Simulation summary

Ta2Au9Ni (space group No. 123) | PBEsol | lowest optical phonon at the zone centre (negative if imaginary) -31.96 cm⁻¹
Rb2InH5 (space group No. 123) | r2SCAN | hole mass (harmonic mean over directions) 0.796 m_e | shear modulus (Hill average) 11.81 GPa | Young's modulus (Hill average) 28.90 GPa | elastic constant C11 34.28 GPa | elastic constant C12 1.19 GPa
UHg2 (space group No. 191) | BEEF-vdW | volume 24.6 Å³ per atom; vs experimental value: volume 23.00 Å³/atom (diffraction)
WSe2 (space group No. 31), at a pressure of 8 GPa | LDA (remark: doubtful: it includes the strain energy of another functional's geometry) | enthalpy relative to the P-6m2 structure -3.22 meV/atom